Simulation summary

* RhCuAl2 [Fm-3m]: DFT-LDA bulk modulus 183 GPa
* c-BN, at 2 GPa: GGA-PBEsol bulk modulus 393 GPa; vs measured: BN (zincblende, F-43m) at ambient pressure: bulk modulus 382 GPa (angle-dispersive XRD)
* TiS [P-6m2]: GGA-PBEsol bulk modulus 157 GPa
* rock-salt SrS: DFT-LDA bulk modulus 59 GPa; vs measured: bulk modulus 58 GPa (powder)
* In2PAs [P-4m2]: PET-OMAD-S (machine-learned potential) bulk modulus 59 GPa
* rock-salt CsCl [Fm-3m]: PET-OMAD-S (machine-learned potential) bulk modulus 15 GPa; vs measured: CsCl (Pm-3m): bulk modulus 18.2 GPa (295 K, average of room-temperature measurements in Landolt-Börnstein)
* TaMoN [R3m]: r²SCAN bulk modulus 300 GPa
* sphalerite ZnTe, at 3 GPa: GGA-PBEsol bulk modulus 64 GPa; vs measured: ZnTe (zincblende, F-43m) at ambient pressure: bulk modulus 51 GPa
* Ti2WAl5 [P4/mmm]: EAM (force field) bulk modulus 91 GPa
* TiVB2 [P4/mmm]: GGA-PBEsol bulk modulus 214 GPa
* Au2CuAl [I-4m2]: EAM (force field) (remark: doubtful: it relaxed to a cell whose proportions differ from the given one's by over 8%) bulk modulus 131 GPa
* YZn [R-3m]: GGA-PBEsol bulk modulus 66 GPa; vs measured: YZn (Pm-3m): bulk modulus 64.2 GPa (single crystal, from single-crystal elastic constants)
* InAlN2 [P3m1]: GGA-PBEsol bulk modulus 162 GPa
* TiMo5Pt2 [P-4m2]: GGA-PBEsol bulk modulus 267 GPa
* W3Re [P42/mmc]: r²SCAN bulk modulus 329 GPa
* antifluorite Li2O: GGA-PBEsol bulk modulus 83 GPa; vs measured: bulk modulus 90 GPa (anti-fluorite)
* rock-salt CsH [Fm-3m]: GGA-PBE bulk modulus 9 GPa; vs measured: bulk modulus 8 GPa (powder, high-pressure X-ray diffraction)
* AlCoCu2 [P4mm]: GGA-PBEsol bulk modulus 173 GPa
* AlBPSb [P3m1]: r²SCAN bulk modulus 93 GPa
* rock-salt NbC, at 5 GPa: PET-OMAD-S (machine-learned potential) bulk modulus 290 GPa; vs measured: NbC (Fm-3m) at ambient pressure: bulk modulus 320 GPa (298 K, isothermal)
* delafossite CuAlO2 [R-3m], at 4 GPa: PET-OMAD-S (machine-learned potential) bulk modulus 197 GPa; vs measured: CuAlO2 (R-3m): bulk modulus 200 GPa (high-pressure X-ray diffraction)
* NaCl-type YSe: GGA-PBEsol bulk modulus 88 GPa; vs measured: bulk modulus 82 GPa
* alpha-W: GGA-PBE bulk modulus 307 GPa; vs measured: bulk modulus 300 GPa (single crystal, from elastic constants)
* rock-salt KF: GGA-PBEsol bulk modulus 34 GPa; vs measured: bulk modulus 30.5 GPa (rocksalt, 293 K)
* MoRhCo2 [P4/mmm]: MACE-MPA-0 (machine-learned potential) bulk modulus 245 GPa
* BaMg2Sb2 [P-3m1]: GGA-PBEsol bulk modulus 40 GPa
* wurtzite CdTe [P63mc]: GGA-PBEsol bulk modulus 42 GPa; vs measured: CdTe (F-43m): bulk modulus 42.4 GPa
* MoRu2Al [Fm-3m]: PET-OMAD-S (machine-learned potential) bulk modulus 252 GPa
* luzonite-type InGa3P4 [P-43m]: GGA-PBEsol bulk modulus 79 GPa
* SiGe [P3m1]: PET-OMAD-S (machine-learned potential) bulk modulus 76 GPa
* HfTi2N3 [I4/mmm]: GGA-PBEsol bulk modulus 286 GPa
* HfPtSi [F-43m]: SevenNet-l3i5 (machine-learned potential) bulk modulus 148 GPa